{"compound": "ordered Mo₀.₅W₀.₅O₃", "space_group": "P4mm", "method": "AM05", "calculated band gap E_g [eV]": 0.15}
{"compound": "(001)-oriented B1 AgCl surface", "system": "8.2 Å slab", "method": "DFT (PBE)", "calculated band gap E_g [eV]": 1.13, "lab value": "bulk AgCl (rock-salt, Fm-3m): band gap = 3.2 eV (300 K, indirect)"}
{"compound": "sinoite (Si₂N₂O)", "method": "HSE06 hybrid DFT", "calculated band gap E_g [eV]": 6.45}
{"compound": "lonsdaleite (C)", "method": "HSE06@PBE", "calculated band gap E_g [eV]": 4.40, "lab value": "C (phase not stated): band gap = 5.5 eV (293 K, insulating carbon)"}
{"compound": "(112̄0)-oriented LaYAl₆ surface", "space_group": "P6̄m2", "system": "16.1 Å slab", "method": "DFT (PBEsol)", "calculated band gap E_g [eV]": 0.00}
{"compound": "GeO", "space_group": "P4/nmm", "system": "sheet, 2 layers", "method": "DFT-LDA", "calculated band gap E_g [eV]": 1.23}
{"compound": "Bi₃SbTe₆", "space_group": "Cm", "system": "two-dimensional crystal, 2-layer slab", "method": "HSE06@PBE", "calculated band gap E_g [eV]": 0.92}
{"compound": "AlN", "space_group": "F-43m", "system": "(110) surface, 4.6 Å film", "method": "DFT (PBE)", "calculated band gap E_g [eV]": 1.62, "lab value": "bulk AlN (zinc blende, F-43m): band gap = 5.34 eV (indirect)"}
{"compound": "Bi₂Te₃", "space_group": "R3̄m", "system": "two-dimensional crystal, 2-layer slab", "method": "HSE06@PBE", "calculated band gap E_g [eV]": 0.84, "lab value": "Bi2Te3 (rhombohedral tetradymite, R-3m): band gap = 0.14 eV (film, 10 layers, 300 K, ARPES)"}
{"compound": "ordered Sn₀.₅Ge₀.₅Te", "system": "two-dimensional crystal", "method": "HSE06 hybrid DFT", "calculated band gap E_g [eV]": 1.08}
{"compound": "(110)-oriented YSc₂N₃ surface", "space_group": "I4/mmm", "system": "6.9 Å slab", "method": "DFT (PBEsol)", "remark": "doubtful: the gap is so narrow that the bands may be crossed or inverted", "calculated band gap E_g [eV]": 0.05}
{"compound": "ordered In₀.₅Al₀.₅P₀.₇₅As₀.₂₅", "space_group": "Cm", "method": "r2SCAN meta-GGA", "calculated band gap E_g [eV]": 1.69}